DFT results

trigonal TiNiGe (space group P31m, no. 157), neutral Va_{Ge} center (next to 6 Ni and 3 Ti), 27-atom supercell, elemental reference states / GGA-PBEsol / defect formation energy 2.4 eV
trigonal In5GaSe3S3 (space group P3m1, no. 156), Pb_{Ga} center, 1 out of 4 / rVV10 (remark: doubtful: the moment doesn't fit the electron count, so bands are partly filled on this k-mesh) / total spin magnetic moment of the cell 0.692 μB / maximum spin magnetic moment on a single atom 0.074 μB
monoclinic Cd3Hg3S2Te4 (space group Pm, no. 6), Sb_{Te} center (site 3 of 4), 1 out of 8 / DFT-LDA (remark: doubtful: it includes the strain energy of another functional's geometry) / substitutional energy 1.1 eV
orthorhombic CoNiSi4(100) surface (space group Pmmn, no. 59), d_slab = 3.8 Å / r2SCAN meta-GGA / surface formation energy 1.7 J/m²
rhombohedral Tl2Cr2PbO8 (space group R-3m, no. 166), neutral Cr_{Tl} center, 26-atom supercell, elemental reference states / SCAN+rVV10 (remark: doubtful: it includes the strain energy of another functional's geometry) / defect formation energy 0.5 eV
tetragonal CaPtPdAl2 (space group P4/nmm, no. 129), neutral Al_{Pt} center, 40-atom supercell, elemental reference states / r2SCAN meta-GGA / defect formation energy 2.6 eV
monoclinic La4PtSeS2 (space group P2/m, no. 10), neutral Va_{La} center (next to 1 Pt, 3 S and 2 Se), 32-atom supercell, elemental reference states / r2SCAN+D3(BJ)+SOC (remark: doubtful: it includes the strain energy of another functional's geometry) / defect formation energy 3.2 eV
Ca2AuN (space group Cmcm), (110) surface, 10.3 Å film / PET-OMat-S (machine-learned potential) / surface formation energy 0.9 J/m²
cubic Pt3In7 (space group Im-3m, no. 229), Sn_{Pt} center, 1 out of 12 / rVV10 / DOS within ~0.4 eV of EF 0.272 states/eV per atom
rhombohedral SiBiTe3 (space group R-3, no. 148), two-dimensional crystal, layer count 3 / rVV10 / electron affinity 4.4 eV
monoclinic Ge2SbTe2Se (space group Pm, no. 6) / MACE-MPA-0 (machine-learned potential) (remark: doubtful: it includes the strain energy of another functional's geometry) / energy of mixing ΔE_mix (reference states: Ge2SbSe3 and Ge2SbTe3, both in space group P21/m) 5.011 meV atom⁻¹
hexagonal InSnSb (space group P6_3mc, no. 186) / PET-MAD-S 1.6 (machine-learned potential) / K0 30 GPa
tetragonal KLi2F3 (space group I4/mmm, no. 139), neutral Va_{Li} center, 54-atom supercell, elemental reference states / GGA-PBEsol / defect formation energy 6.3 eV
monoclinic Ca2Ag3AuGe2S8 (space group P2, no. 3) / PET-OMAD-S (machine-learned potential) (remark: doubtful: the cell and its end members may not have kept one structure) / energy of mixing ΔE_mix (reference states: CaAg2GeS4 and CaAu2GeS4, both in space group I222) 2.987 meV atom⁻¹
monoclinic Ra2NaAg3Si2S8 (space group P2, no. 3) / GGA-PBEsol / directionally averaged hole effective mass (harmonic mean) 0.618 m₀ / median of the optical transition energies 5.850 eV
tetragonal Cs2Ca2PAs (space group P4mm, no. 99) / r2SCAN meta-GGA / E_form -1.0 eV atom⁻¹
Rh2O3(II)-type gallium sesquioxide(100) surface, d_slab = 11.0 Å / r2SCAN meta-GGA / electron affinity 3.9 eV [measured: Ga2O3 (C2/m): electron affinity 4 eV (single crystal, (100) face, photoemission spectroscopy)]
tetragonal HfTiCo2Cu2Al2 (space group P-4m2, no. 115), neutral Va_{Hf} center, 32-atom simulation cell / r2SCAN meta-GGA (remark: doubtful) / average outward movement of the atoms coordinating the defect site -0.257 Å / maximum host-atom displacement 0.976 Å
Cd4ZnSe3S2 (space group C2) / PBEsol+D3(BJ) / conduction-band effective mass 0.08 m₀
tetragonal FeIr3 (space group P4/mmm, no. 123), Y_{Ir} center (site 2 of 2), 1 out of 24 / r2SCAN meta-GGA (remark: doubtful: the result may have an error that comes from the set-up or the analysis) / DOS spin polarization near EF -3.92 % / total spin magnetic moment of the cell 0.440 μB
MgCdSeTe (space group Cc) / PET-MAD-S 1.6 (machine-learned potential) / polycrystalline shear modulus in the Voigt-Reuss-Hill approximation 15.25 GPa / polycrystalline Young's modulus (Hill) 40.77 GPa / VRH Poisson's ratio 0.337 / longitudinal wave velocity of the polycrystalline aggregate 3.658 km s⁻¹ / transverse elastic wave velocity in the polycrystal 1.815 km s⁻¹ / Debye temperature from elastic wave velocities 193.5 K
orthorhombic LaBiAl2O6 (space group Imm2, no. 44), Si_{Bi} center, 1 out of 4 / DD-RSH-CAM (remark: doubtful) / calculated widest band gap in the vicinity of the Fermi level 2.893 eV
tetragonal CaZr2Pd9 (space group P4/mmm, no. 123), Ta_{Zr} center, 1 out of 4 / GGA-PBEsol / DOS within ~0.4 eV of EF 0.358 states/eV per atom
monoclinic Ag2HgSiSe3Te (space group Cm, no. 8) / GGA-PBEsol / K0 47 GPa